Simulation summary

With PET-OMAD-S (machine-learned potential), we obtain for B11 AgTi a cell volume per atom of 16.5 Å³/atom. When AgTi (P4/mmm) is measured, the volume is 17.17 Å³/atom (diffraction).
With PBEsol, we obtain for w-boron arsenide a directional harmonic mean hole mass ⟨1/m_h*⟩⁻¹ of 0.296 m₀, an isotropic shear modulus μ (Hill approximation) of 129.7 GPa, an aggregate Young's modulus Y (VRH) of 297.9 GPa, a C11 of 332.3 GPa and a C12 of 59.17 GPa. Experiment gives BAs (cubic, F-43m) a Young's modulus of 388 GPa (single crystal). Experiment gives BAs (zincblende, F-43m) a shear modulus of 128 GPa (single crystal, averaged).
Calculations on Mo2SiP in P-6m2 with r2SCAN yield a min. optical phonon freq. at Γ (imag. as negative) of 203.7 cm-1, a ρ_ph(300 K) in the ab plane of 18.65 μΩ-cm, a phonon resistivity ρ_ph parallel to c at room temperature of 16.01 μΩ-cm, a total EPC strength λ of 0.316 and a mean free path of electrons at room temperature of 7.684 nm.
With PBEsol, we obtain for antifluorite sodium telluride a Hill-averaged Poisson ratio of 0.258, a longitudinal wave velocity of the polycrystalline aggregate of 3.439 km/s, an aggregate shear-wave velocity V_S of 1.963 km/s and a Θ_D (elastic) of 205.3 K.
With HSE06@PBE, we obtain for stishovite (silica) in #136 (uniaxial [110] strain of +1%) a calculated energy band gap of 7.44 eV. In experiments on unstrained SiO2 (P42/mnm), the optical gap is 8.75 eV (single crystal, 290 K, optical absorption threshold).
Calculations on marcasite-type osmium diphosphide with LDA yield a B_0 of 235 GPa.
Calculations on rutile tin dioxide ((001) biaxial strain, ε_∥ = -3%, ε_⊥ = 0) with AM05+SOC yield a calculated minimum direct band gap of 1.560 eV. In experiments on unstrained SnO2 (P42/mnm), the band gap is 3.6 eV (300 K, optical).
With MACE-MPA-0 (machine-learned potential), we obtain for zinc-blende cadmium selenide in #216 (-0.8% (001) biaxial strain) a cell volume per atom of 30.2 Å³/atom. When unstrained CdSe (P63mc) is measured, the volume is 28.05 Å³/atom (diffraction).